Simulation summary

PET-OMAD-S+D3(BJ) (machine-learned potential) run on TiZrSrBaO6 [Pmm2, No. 25] finished: mean atomic volume = 13 Å^3/atom
DFT (LDA) run on ZrSSe [P3m1, No. 156] finished: mean atomic volume = 22 Å^3/atom
DFT-PBE run on CuLiO [Cmme, No. 67] finished: mean atomic volume = 13 Å^3/atom [lab value: CuLiO (I4/mmm): volume = 11.50 Å³/atom (diffraction)]
PET-MAD-S 1.6 (machine-learned potential) run on Nb3Ta2N5 [Cm, No. 8], +2% (001) biaxial strain finished: mean atomic volume = 11 Å^3/atom
PET-MAD-S 1.6 (machine-learned potential) run on WRuN2 [P63/mmc] finished: mean atomic volume = 10 Å^3/atom
optB88-vdW run on cubic AlN [F-43m, No. 216] finished: mean atomic volume = 11 Å^3/atom [lab value: AlN (P63mc): volume = 10.43 Å³/atom (diffraction)]
PBE+D3(BJ) run on β-GaSe [P6_3/mmc, No. 194] finished: mean atomic volume = 25 Å^3/atom [lab value: volume = 24.24 Å³/atom (diffraction)]
GFN1-xTB (tight binding) run on Ga3Al2As4Bi [R3m, No. 160] finished: mean atomic volume = 26 Å^3/atom
PET-MAD-S 1.6 (machine-learned potential) run on Ta3Ge4Si2 [C222, No. 21], uniaxial [001] strain of -2% finished: mean atomic volume = 15 Å^3/atom
PET-MAD-S 1.6 (machine-learned potential) run on alpha-quartz SiO2, uniaxial [11-20] strain of +1% finished: mean atomic volume = 13 Å^3/atom [lab value: unstrained SiO2 (P3221): volume = 13.03 Å³/atom (diffraction)]
PET-OMat-S (machine-learned potential) run on VWO4 [Cmmm, No. 65], uniaxial [010] strain of -0.5% (remark: doubtful: it relaxed to a cell whose proportions differ from the given one's by over 8%) finished: mean atomic volume = 11 Å^3/atom
PET-OMat-S (machine-learned potential) run on MgNi4Ge [P-6m2, No. 187], under 5 GPa finished: mean atomic volume = 12 Å^3/atom
rev-vdW-DF2 run on ZnSn2MgO4 [Imm2, No. 44], under 3 GPa finished: mean atomic volume = 16 Å^3/atom
DFT-PBEsol run on GeSi2C2Sn [Cm, No. 8], uniaxial [010] strain of +1.5% finished: mean atomic volume = 15 Å^3/atom
PET-OMAD-S (machine-learned potential) run on TaHf4C5 [R-3m, No. 166], -1% (10-10) biaxial strain finished: mean atomic volume = 12 Å^3/atom
WC run on rhombohedral TiBaO3, -0.8% (10-10) biaxial strain finished: mean atomic volume = 13 Å^3/atom [lab value: unstrained TiBaO3 (R3m): volume = 12.84 Å³/atom (diffraction)]